Calculated properties

When ZnBaP₂O₇ (space group #2) is calculated with r²SCAN0, the static dielectric constant is 8.2.
We ran LDA on orthorhombic PbCsBr₃ (remark: it relaxed far from the starting structure) and found that its static dielectric constant is 16.0. When it is measured, the static permittivity is 20.5 (MHz dielectric measurement).
When Al₅Y₃O₁₂ garnet is calculated with r²SCAN+rVV10, the static dielectric constant is 10.9. When Al5Y3O12 (Ia-3d) is measured, the static permittivity is 10.6 (garnet, single crystal, microwave frequency).
When NiBaF₄ (space group #36) is calculated with r²SCAN+D4, with HSE06's ε∞, the static dielectric constant is 9.8.
We ran HSE06 on CuSr₂O₂Br₂ (space group #139) and found that its static dielectric constant is 7.8.
When Ga₂MgS₄ (space group #15) is calculated with BLYP, the static dielectric constant is 11.0.
When chalcopyrite ZnGeP₂ (space group #122) is calculated with HSE06, the static dielectric constant is 11.4. When ZnGeP2 (I-42d) is measured, the static permittivity is 11.48 (chalcopyrite).
When 1T-ZrS₂ (space group #164) is calculated with RPBE (remark: it relaxed far from the starting structure), the static dielectric constant is 32.8. Experimentally, it has a static permittivity of 34.5 (CdI2 type, in the basal plane, 298 K, infrared reflectance).
When sellaite (MgF₂) is calculated with B3LYP, the static dielectric constant is 5.3. In the lab, it shows a static permittivity of 5.1.
We ran r²SCAN+D3 on BaLiF₃ (space group #221) and found that its static dielectric constant is 12.2. Experimentally, it has a static permittivity of 11.71 (cubic).
We ran r2SCAN on Ca2InNbO6 (space group P21/c) and found that its static dielectric constant is 26.7. Experiment gives Ca(In0.5Nb0.5)O3 (alloy, perovskite) a static permittivity of 30 (ceramic, microwave frequency).
When SrN₂O₆ (space group #205) is calculated with PBE, the static dielectric constant is 7.1. When it is measured, the static permittivity is 5.33 (cubic, at 167 kHz).
We ran HSE06+D3 on KF (space group #225) and found that its static dielectric constant is 5.2. When it is measured, the static permittivity is 5.5 (NaCl type, infrared reflectivity oscillator fit).
We ran r²SCANh on cubic Sc₂O₃ (space group #206) and found that its static dielectric constant is 14.7. Experimentally, Sc2O3 (Ia-3) has a static permittivity of 14 (bixbyite).
We ran r2SCAN on wolframite-type MoMgO₄ and found that its static dielectric constant is 14.5. Experimentally, MoMgO4 (C2/m) has a static permittivity of 7.07 (ceramic, at microwave frequency).
When gray Se is calculated with r²SCAN+D4, the static dielectric constant is 10.7. In experiments on it, the static permittivity is 8.5 (hexagonal (grey, metallic), at 3.3 cm wavelength).
We ran PBE on orthorhombic GeSe and found that its static dielectric constant is 22.1.
We ran r²SCAN+rVV10 on BeAlSiO4(OH) (space group P21/c) and found that its static dielectric constant is 6.5. In experiments on it, the static permittivity is 6.64 (a mean over directions, by parallel-plate capacitance, on a single crystal).
We ran r²SCAN+rVV10 on zinc-blende GaSb (space group F-43m) and found that its static dielectric constant is 16.3. As measured, it has a static permittivity of 16.1.
We ran PBE+U on tetragonal MoBaO₄ and found that its static dielectric constant is 10.7. When MoBaO4 (I41/a) is measured, the static permittivity is 8.6 (polycrystal, microwave dielectric measurement).
When NbAlCa₂O₆ (space group #14) is calculated with r²SCAN0, the static dielectric constant is 22.4. Experiment gives NbAlCa2O6 (P21/c) a static permittivity of 27 (ceramic, at 7.02 GHz).
When grossular garnet Al₂Ca₃Si₃O₁₂ is calculated with LDA, the static dielectric constant is 8.8. When it is measured, the static permittivity is 7.6 (grossularite garnet).
When YAlO3 (space group Pnma) is calculated with r2SCAN, the static dielectric constant is 16.8. In experiments on it, the static permittivity is 16 (298 K).
When gadolinium orthoferrite (FeGdO₃) is calculated with PBE, the static dielectric constant is 59.8.